| formula | space group | system | functional | remark | result | experiment |
|---|---|---|---|---|---|---|
| In2GaSb3S9 | - | 2D sheet | DFT (PBEsol) | - | cell parameter a 6.564 Å; avg. NN distance rNN 2.567 Å; geometric thickness (center to center of the outermost atoms) 6.109 Å | - |
| Mg2CdIn2SiO8 | Cm, no. 8 | -1.6% biaxial strain in the (001) plane | DFT (r2SCAN) | - | cell parameter a 17.06 Å; lattice constant b 3.237 Å; lattice parameter c 6.029 Å; mass density 5.490 g/cc; avg. NN distance rNN 1.919 Å; distance from silicon to the closest atom in its first coordination shell 1.661 Å | - |
| GaAlNP | P3m1, no. 156 | +1.2% uniaxial strain along [11-20] | DFT (PBEsol) | - | cell parameter a 3.499 Å; lattice parameter c 5.806 Å; mass density 3.791 g/cc; avg. NN distance rNN 2.033 Å; distance from gallium to the closest atom in its first coordination shell 2.087 Å; distance from gallium to the furthest atom in its first coordination sphere 2.339 Å | - |
| Li3Mn3O4F4 | C2/m | - | PBE+U | - | cell parameter a 10.54 Å; lattice constant b 5.797 Å; lattice parameter c 6.045 Å; conventional unit cell angle β 123.3 degrees | - |
| ZrRuSi | P-62m, no. 189 | - | DFT (PBE) | - | cell parameter a 6.702 Å; lattice parameter c 3.709 Å; mass density 7.609 g/cc; avg. NN distance rNN 2.587 Å; distance from ruthenium to the closest atom in its first coordination shell 2.473 Å; distance from ruthenium to the furthest atom in its first coordination sphere 3.049 Å | a = 6.684, c = 3.672 Å (Fe2P type, 298 K) |
| InOBr | Pmmn, no. 59 | +1.5% uniaxial strain along [010] | PBE+D3(BJ) | - | cell parameter a 3.644 Å; lattice constant b 4.159 Å; lattice parameter c 8.646 Å; mass density 5.342 g/cc; avg. NN distance rNN 2.347 Å; distance from indium to the closest atom in its first coordination shell 2.179 Å | InOBr (Pmmn): a = 3.611 Å (quoted from ICSD 24059, on the paper's own axes) |
| NaCuO | I4/mmm, no. 139 | - | DFT (PBEsol) | - | cell parameter a 8.741 Å; lattice parameter c 4.700 Å; mass density 3.793 g/cc; avg. NN distance rNN 2.002 Å | a = 8.861, c = 4.666 Å (diffraction) |
| Bi3Sb3Se4S2 | P3m1, no. 156 | at 3 GPa | r²SCAN+D3(BJ) | - | cell parameter a 4.049 Å; lattice parameter c 22.10 Å; mass density 7.262 g/cc; avg. NN distance rNN 2.814 Å; distance from selenium to the closest atom in its first coordination shell 2.795 Å; distance from selenium to the furthest atom in its first coordination sphere 3.038 Å | - |
| VRuNb2O8 | Immm, no. 71 | -2% biaxial strain in the (001) plane | DFT (PBEsol) | doubtful | cell parameter a 5.785 Å; lattice constant b 6.503 Å; lattice parameter c 6.743 Å; mass density 6.097 g/cc; avg. NN distance rNN 1.942 Å; distance from ruthenium to the closest atom in its first coordination shell 1.995 Å | - |
| rhombohedral graphite (C) | - | - | r²SCAN+rVV10 | - | cell parameter a 2.457 Å; lattice parameter c 10.03 Å; mass density 2.283 g/cc; avg. NN distance rNN 1.419 Å; distance from carbon to the closest atom in its first coordination shell 1.419 Å; distance from carbon to the furthest atom in its first coordination sphere 1.419 Å | a = 2.46, c = 10.1 Å (graphite, rhombohedral (β), hexagonal axes); C (hex, P63/mmc): density = 2.26 g/cm³ |
| Li2CdSiO4 | C222_1, no. 20 | +1.5% uniaxial strain along [001] | DFT (PBE) | - | cell parameter a 7.456 Å; lattice constant b 8.041 Å; lattice parameter c 6.485 Å; mass density 3.731 g/cc; avg. NN distance rNN 1.803 Å; distance from cadmium to the closest atom in its first coordination shell 2.171 Å | - |
| NiCu2Al | F-43m, no. 216 | - | DFT (PBEsol) | - | cell parameter a 5.705 Å; mass density 7.612 g/cc; avg. NN distance rNN 2.470 Å; distance from aluminum to the closest atom in its first coordination shell 2.470 Å; distance from aluminum to the furthest atom in its first coordination sphere 2.470 Å | - |